| Crystal | Space group | System | Functional | Remark | Formation energy from the elements [eV/atom] | experiment |
|---|---|---|---|---|---|---|
| ZrTa2Si6 (zirconium tantalum silicide) | No. 21 | - | PET-OMat-S (machine-learned potential) | - | -0.48 | - |
| NbTaIn2P4Cl4 | - | two-dimensional (2D) nanosheet | DFT-LDA | doubtful: it includes the strain energy of another functional's geometry | -0.45 | - |
| Ag-Ni-Sn compound Ag5NiSn2 | No. 6 | - | PET-OMat-S (machine-learned potential) | - | 0.02 | - |
| Sb2AlP3 | P3m1 | - | GGA-PBEsol | - | 0.06 | - |
| ordered Si0.5Sn0.5 | No. 225 | - | PET-OMat-S (machine-learned potential) | - | 0.37 | - |
| ordered Pt2Ge0.5Si0.5 | No. 187 | - | GGA-PBE | doubtful: it includes the strain energy of another functional's geometry | -0.31 | - |
| Co-Cu compound Co2Cu3 | No. 166 | - | SevenNet-l3i5 (machine-learned potential) | - | 0.02 | - |
| TaSbSe5 | No. 6 | - | TPSS | doubtful: it includes the strain energy of another functional's geometry | -0.28 | - |
| Ti2N (titanium nitride) | No. 166 | - | rev-vdW-DF2 | doubtful: it includes the strain energy of another functional's geometry | -1.38 | Ti2N (P42/mnm): formation enthalpy -397.4 kJ/mol (handbook value quoted as experimental) |
| ScSi2NbO8 | No. 119 | - | GGA-PBEsol | - | -3.01 | - |
| GeTe | P63/mmc | - | DFT-LDA | - | -0.03 | GeTe (R3m): formation enthalpy -33.4 kJ/mol, or -0.173 eV/atom (298 K) |
| Hf3NbSe8 | C2/m | - | PET-MAD-S 1.6 (machine-learned potential) | - | -1.24 | - |
| cubic perovskite PbCsI3 | - | - | vdW-DF-C09 | doubtful: it includes the strain energy of another functional's geometry | -1.44 | PbCsI3 (Pnma): formation enthalpy -1.117 eV/atom (solution calorimetry in DMSO) |
| Y3InGa2N6 (yttrium indium gallium nitride) | No. 156 | - | optB88-vdW | doubtful: it includes the strain energy of another functional's geometry | -1.12 | - |
| TiMoSi4 | P2/c | - | r²SCAN | - | -0.45 | - |
| W2MoSi6 (tungsten molybdenum silicide) | No. 21 | - | GGA-PBE | doubtful: it includes the strain energy of another functional's geometry | -0.33 | - |
| Ti-Nb compound TiNb | No. 141 | - | PET-MAD-S 1.6 (machine-learned potential) | - | 0.06 | - |
| SnC2O6 | C2 | - | WC | - | -1.17 | - |
| double perovskite NbScBa2O6 | No. 225 | - | MACE-MPA-0 (machine-learned potential) | - | -3.22 | - |
| rock-salt ScS | No. 225 | - | GGA-PBE | - | -1.87 | formation enthalpy -413 kJ/mol (powder, 298 K, mass-loss Knudsen effusion) |
| Ga5InP2As4 | No. 6 | - | DFT-LDA | doubtful: it includes the strain energy of another functional's geometry | -0.30 | - |
| MoTiGeSi3 | No. 38 | - | GGA-PBEsol | - | -0.48 | - |
| Nb-Co-Al compound NbCo2Al | No. 123 | - | PW91 | - | -0.32 | - |
| Fe-Co-Pd compound Fe2Co3Pd3 | No. 115 | - | SevenNet-l3i5 (machine-learned potential) | doubtful: it relaxed to a cell whose proportions differ from the given one's by over 8% | 0.02 | - |
| Mg2PBr | P-6m2 | - | GGA-PBE | doubtful: it includes the strain energy of another functional's geometry | -0.22 | - |
| Pb2ZrTiO6 | P4/mmm | started as P4/mmm | r²SCAN | - | -2.62 | - |
| HfZrC2 | Cm | - | DFT-LDA | doubtful: it includes the strain energy of another functional's geometry | -0.96 | - |
| BaIn2HfO6 (barium indium hafnium oxide) | No. 123 | - | GGA-PBE | doubtful: it includes the strain energy of another functional's geometry | -1.70 | - |
| La-Pd-In compound LaPdIn | No. 189 | - | PET-MAD-S 1.6 (machine-learned potential) | - | -0.89 | - |
| CdPTe3 | C2/m | - | PET-OMAD-S+D3(BJ) (machine-learned potential) | - | 0.01 | - |
| Ba-Hf-Pt compound BaHfPt2 | No. 38 | - | GGA-PBE | doubtful: it includes the strain energy of another functional's geometry | -0.56 | - |
| Ga2B3N3P2 | No. 8 | - | PET-MAD-S 1.6 (machine-learned potential) | - | -0.41 | - |